| compound | space group | measured | functional | remark | computed band gap [eV] |
|---|---|---|---|---|---|
| lithium gallium nitride (Li3Ga2N3) | P3m1 | - | HSE | - | 2.46 |
| KCu2TaS4 | Ama2 | - | HSE | - | 3.04 |
| Ho3PON4 | I4/mcm | - | HSE | 4f levels left out | 2.73 |
| rubidium titanium oxide (RbTiO3) | P-1 | - | r²SCAN | - | 3.30 |
| rubidium bismuth oxide (RbBiO2) | C2/c | - | HSE | - | 3.17 |
| lanthanum molybdenum oxide (La2Mo3O12) | P-421m | La2Mo3O12 (crystalline La2Mo3O12 with isolated MoO4 tetrahedra, C2/c): band gap 3.6 eV (powder, diffuse reflectance) | HSE | - | 5.21 |
| La4Mn3O12 | Cmce | - | HSE | - | 1.63 |
| Si6Se | Cmcm | - | r2SCAN+rVV10 | - | 0.19 |
| GdBi31O16Se32 | P4mm | - | HSE | - | 1.22 |
| Sn3WTeSe4 | Pc | - | HSE06+D3 | - | 1.23 |
| Cs2HfI4Cl2 | I4/mmm | - | HSE | - | 3.08 |
| HgZn3S4 | P-43m | - | HSE | - | 2.44 |